GaAuCa2 (Fm-3m) by r²SCAN → unit-cell edge length a 7.252 Å, mass per unit volume 6.041 g/cc, mean nearest-neighbour (NN) spacing 3.140 Å, shortest interatomic distance 3.140 Å
CaSnS2 (P4/nmm), Ge substituting for Sn, 1 in 8 by HSE06 → unit-cell edge length a 4.057 Å, unit-cell parameter c 11.57 Å, mean dopant-site bond length (CN = 6) 2.828 Å, relative change in mean atomic volume -1.301 %
Co3Pt2NiSi3 (P3m1) by r²SCAN → unit-cell edge length a 3.809 Å, unit-cell parameter c 9.369 Å
Zn4AuPd3 (P4/mmm), Cu_Au, 1-in-4 replacement by r²SCAN → unit-cell edge length a 2.919 Å, unit-cell parameter c 13.31 Å, mean dopant-site bond length (CN = 12) 2.743 Å, relative change in mean atomic volume -1.294 %
Ru2PbO6 (P-31m) by r²SCAN → unit-cell edge length a 5.266 Å, unit-cell parameter c 4.990 Å, mass per unit volume 7.002 g/cc, mean nearest-neighbour (NN) spacing 1.995 Å, shortest interatomic distance 1.932 Å
delafossite GaCuO2 by PBEsol → unit-cell edge length a 2.969 Å, unit-cell parameter c 17.13 Å, mass per unit volume 6.295 g/cc, mean nearest-neighbour (NN) spacing 1.880 Å, mean separation ⟨d⟩ between oxygen and its 4 closest neighbors 1.954 Å; vs experimental value: a = 3.028, c = 17.112 Å (diffraction), density 6.034 g/cm³ (X-ray)
SnSe2, Cl_Se in a sheet, 1-in-24 replacement by r²SCAN → unit-cell edge length a 3.841 Å, height difference Δz between the highest and lowest atoms 3.220 Å, mean dopant-site bond length (CN = 3) 2.820 Å, change in the in-plane area per atom 0.302 %
Ti5B2Se (I4/mcm) by r²SCAN → unit-cell edge length a 6.084 Å, unit-cell parameter c 11.50 Å
Nb4W2C5 (C2), V substituting for W, 25% V by r²SCAN → unit-cell edge length a 5.393 Å, unit-cell edge length b 9.461 Å, unit-cell parameter c 5.372 Å, mean dopant-site bond length (CN = 5) 2.138 Å, relative change in mean atomic volume -0.736 %
InCu2Pd (P4/mmm) by r²SCAN → unit-cell edge length a 3.886 Å, unit-cell parameter c 3.856 Å
NiMn2Te4 (I41/amd), Fe substituting for Ni, 1 in 4 by PBEsol (remark: doubtful) → unit-cell edge length a 7.631 Å, unit-cell parameter c 10.78 Å, mean dopant-site bond length (CN = 4) 2.430 Å, relative change in mean atomic volume 1.586 %
MnNa2GeO4 (Pc), Cu_Mn, 1-in-4 replacement by r²SCAN → unit-cell edge length a 5.323 Å, unit-cell edge length b 5.641 Å, unit-cell parameter c 8.975 Å, mean dopant-site bond length (CN = 4) 1.969 Å, relative change in mean atomic volume -1.536 %
RbMg4Bi3 (P4/mmm), potassium atom occupying a rubidium lattice site, 1 of 4 replaced by r²SCAN → unit-cell edge length a 4.805 Å, unit-cell parameter c 11.34 Å, mean dopant-site bond length (CN = 20) 4.374 Å, relative change in mean atomic volume -0.556 %
In2BAs3 (P3m1), Ga_In (site 4 of 4), 1-in-16 replacement by r²SCAN → unit-cell edge length a 4.014 Å, unit-cell parameter c 20.00 Å, mean dopant-site bond length (CN = 4) 2.426 Å, relative change in mean atomic volume -1.085 %
Ga3Cu3Se2Te4 (C2), Ni_Cu (site 3 of 3), with 8.33% nickel by HSE06 → unit-cell edge length a 35.55 Å, unit-cell edge length b 5.953 Å, unit-cell parameter c 5.919 Å, mean dopant-site bond length (CN = 4) 2.547 Å, relative change in mean atomic volume -0.025 %
AgAlSnSe4 (I-4), As substituting for Se, 1 in 20 by HSE06 → unit-cell edge length a 6.014 Å, unit-cell parameter c 10.76 Å, mean dopant-site bond length (CN = 3) 2.552 Å, relative change in mean atomic volume 0.239 %
Al4In3AsSb6 (Cm), Ga_Al (site 3 of 4), 1-in-12 replacement by r²SCAN → unit-cell edge length a 7.679 Å, unit-cell edge length b 4.432 Å, unit-cell parameter c 25.50 Å, mean dopant-site bond length (CN = 4) 2.682 Å, relative change in mean atomic volume -0.148 %
Au5Mo (Amm2) by r²SCAN → unit-cell edge length a 4.866 Å, unit-cell edge length b 8.566 Å, unit-cell parameter c 4.954 Å, mass per unit volume 17.38 g/cc, mean nearest-neighbour (NN) spacing 2.808 Å, mean separation ⟨d⟩ between molybdenum and its 12 closest neighbors 2.884 Å
L21 AlCo2Ta, Mn_Ta, 1-in-8 replacement by r²SCAN → unit-cell edge length a 5.896 Å, mean dopant-site bond length (CN = 8) 2.558 Å, relative change in mean atomic volume -1.260 %
CoAuO2 (P6_3/mmc), Pb_Co, with 12.5% lead by r²SCAN → unit-cell edge length a 2.950 Å, unit-cell parameter c 12.26 Å, mean dopant-site bond length (CN = 6) 2.151 Å, relative change in mean atomic volume 5.546 %
SnPdLu (P31m), Y_Lu, 1-in-9 replacement by r²SCAN → unit-cell edge length a 7.453 Å, unit-cell parameter c 3.912 Å, mean dopant-site bond length (CN = 11) 3.161 Å, relative change in mean atomic volume 0.505 %
In3Ti5 (P6_3/mcm) by r²SCAN → unit-cell edge length a 8.055 Å, unit-cell parameter c 5.447 Å
ZrHf3S7Se (Pm), vanadium-for-Hf substitution (site 2 of 3), 1-in-6 replacement by r2SCAN+D3(BJ) → unit-cell edge length a 6.273 Å, unit-cell edge length b 3.624 Å, unit-cell parameter c 11.74 Å, mean dopant-site bond length (CN = 6) 2.442 Å, relative change in mean atomic volume -2.754 %
Cd3SSe2 (Cc) by HSE06 → unit-cell edge length a 7.417 Å, unit-cell edge length b 12.85 Å, unit-cell parameter c 7.413 Å, mass per unit volume 5.255 g/cc, mean nearest-neighbour (NN) spacing 2.588 Å, β (conventional cell) 109.4 °
PtHfSi (Pnma) by r²SCAN → unit-cell edge length a 6.565 Å, unit-cell edge length b 3.887 Å, unit-cell parameter c 7.524 Å; vs experimental value: a = 6.549, b = 3.883, c = 7.506 Å (powder XRD, on the paper's own axes)
K2NiF4-type Ca2SiO4, Au_Ca, 1-in-10 replacement by r²SCAN → unit-cell edge length a 3.564 Å, unit-cell parameter c 11.75 Å, mean dopant-site bond length (CN = 9) 2.576 Å, relative change in mean atomic volume 0.241 %
WUC2 (Pnma) by r²SCAN → unit-cell edge length a 5.629 Å, unit-cell edge length b 3.223 Å, unit-cell parameter c 11.02 Å, mass per unit volume 14.81 g/cc, mean nearest-neighbour (NN) spacing 2.202 Å, shortest interatomic distance 2.144 Å; vs experimental value: a = 5.629, b = 3.251, c = 10.974 Å (on the paper's own axes)
AlRu4Ta2Ti (R-3m) by r²SCAN → unit-cell edge length a 4.363 Å, unit-cell parameter c 21.51 Å, mass per unit volume 11.82 g/cc, mean nearest-neighbour (NN) spacing 2.666 Å, shortest interatomic distance 2.658 Å
Au3BaSi (C2/m) by PBEsol → unit-cell edge length a 9.092 Å, unit-cell edge length b 9.105 Å, unit-cell parameter c 5.303 Å
NbHf3C2Si2 (P3m1) by r²SCAN → unit-cell edge length a 3.250 Å, unit-cell parameter c 13.14 Å, mass per unit volume 9.791 g/cc, mean nearest-neighbour (NN) spacing 2.378 Å, shortest interatomic distance 2.238 Å
La2Zn2AsSbO2 (P4mm), Cd substituting for Zn, 1 in 8 by r²SCAN → unit-cell edge length a 4.176 Å, unit-cell parameter c 9.389 Å, mean dopant-site bond length (CN = 8) 2.863 Å, relative change in mean atomic volume 1.123 %
Zr2BTe (P63/mmc), Br substituting for Te, 12.5% Br by r²SCAN → unit-cell edge length a 3.651 Å, unit-cell parameter c 13.38 Å, mean dopant-site bond length (CN = 6) 2.986 Å, relative change in mean atomic volume -0.547 %